Computed values

With PBE, we obtain for ScTaGe4 in F222 a formation energy from the elements of -0.34 eV/atom.

With PBE, we obtain for ZrTiO4 in C2/m (remark: doubtful: it includes the strain energy of another functional's geometry) a formation energy from the elements of -3.21 eV/atom. In experiments on ZrTiO4 (alloy, Pbcn), the formation enthalpy is -2024 kJ/mol (298 K, oxide-melt solution calorimetry).

Calculations on Ni2Pt2GeSi3 in Pm with PBEsol (remark: doubtful: it includes the strain energy of another functional's geometry) yield a formation energy from the elements of -0.57 eV/atom.

Calculations on GaAlS3 in C2/m with PBEsol (remark: doubtful: it includes the strain energy of another functional's geometry) yield a formation energy from the elements of -0.87 eV/atom.

Calculations on beta-PbO in Pbcm with r2SCAN+rVV10 yield a formation energy from the elements of -1.27 eV/atom. Experimentally, PbO (Pbcm) has a formation enthalpy of -215.33 kJ/mol (β, yellow, orthorhombic, 298.15 K).

With PBEsol, we obtain for MgSb2O6 in C2/m a formation energy from the elements of -1.66 eV/atom. When MgSb2O6 (P42/mnm) is measured, the formation enthalpy is -1733 kJ/mol, or -1.996 eV per atom (at 298 K, from the Gibbs energy and entropy).

With PBE+D3(BJ), we obtain for Sb8Te4SeS7 in Pm a formation energy from the elements of -0.25 eV/atom.

With PBE+D3(BJ), we obtain for In3Sb3SeTe8 in Cm a formation energy from the elements of -0.21 eV/atom.

With PBE, we obtain for Sr4Bi2O in I4/mmm a formation energy from the elements of -1.49 eV/atom.

Calculations on B2 RhAl in Pm-3m with LDA (remark: doubtful: it includes the strain energy of another functional's geometry) yield a formation energy from the elements of -1.09 eV/atom. In experiments on RhAl (Pm-3m), the formation enthalpy is -212.7 kJ/mol (powder, direct synthesis calorimetry).

Calculations on InGa3Sb2As2 in Amm2 with PBE+D3(BJ) yield a formation energy from the elements of -0.15 eV/atom.

With PBE, we obtain for Sc2GaAlO6 in Cm (remark: doubtful: it includes the strain energy of another functional's geometry) a formation energy from the elements of -2.92 eV/atom.

With PET-OMAD-S (machine-learned potential), we obtain for SnPbPCl in P2/m a formation energy from the elements of -0.40 eV/atom.

Calculations on LuAlO3 in R-3c with SCAN yield a formation energy from the elements of -3.72 eV/atom.

Calculations on Al3InAs2Sb2 in Fmm2 with LDA yield a formation energy from the elements of -0.23 eV/atom.

With SevenNet-l3i5 (machine-learned potential), we obtain for MgBe3O4 in P3m1 a formation energy from the elements of -2.57 eV/atom.